First-principles data

## Co2B (I4/mcm)
MS-B86bl results
volume: 8.6 Å³ per atom
measured: volume 8.85 Å³/atom (diffraction)

## Se1 Te1 Zn2 (Pmmn)
PBEsol results
volume: 20.5 Å³ per atom

## Ca2PdPtH8 (C2/m)
r2SCAN results
volume: 10.8 Å³ per atom

## Cl3 Hg1 I1 Pb2 (Cm)
PBEsol results
volume: 35.7 Å³ per atom

## Br4 Cs2 I2 Te1 (I4/mmm)
PET-OMAD-S+D3(BJ) (machine-learned potential) results
volume: 35.3 Å³ per atom

## Ga3AlP3Sb (R3m)
GAM results
volume: 23.1 Å³ per atom

## Ga1 Ni1 Sn1 (F-43m)
PET-OMAD-S (machine-learned potential) results
volume: 17.0 Å³ per atom

## Ta9Sn2Pb (C2/m), -3.6% biaxial strain in the (100) plane
vdW-DF-C09 results
volume: 18.4 Å³ per atom

## PbHg3S4 (I-42m)
r2SCAN results
volume: 28.2 Å³ per atom

## LaScS2 (P4/mmm)
PBEsol results
volume: 21.4 Å³ per atom

## Hf6 Se3 Te1 (Amm2), under biaxial strain of +1.5% in the (001) plane
HSE06+D3(BJ) results
volume: 21.0 Å³ per atom

## Cd2 Mg1 Te3 (Cmc2$_1$), under uniaxial strain of -2.25% in the [001] direction
r2SCAN results
volume: 34.5 Å³ per atom

## Cd1 Mg1 Se2 (P-4m2)
SOGGA results
volume: 26.9 Å³ per atom

## K1 O2 Ta1 (P6$_3$/mmc)
MACE-MPA-0 (machine-learned potential) results
volume: 12.9 Å³ per atom

## antiperovskite tetramanganese nitride
r2SCAN results
volume: 12.6 Å³ per atom
measured: volume 11.57 Å³/atom (diffraction)

## Z-phase TaCrN (P4/nmm), under biaxial strain of +1% in the (100) plane
r2SCAN results
volume: 11.2 Å³ per atom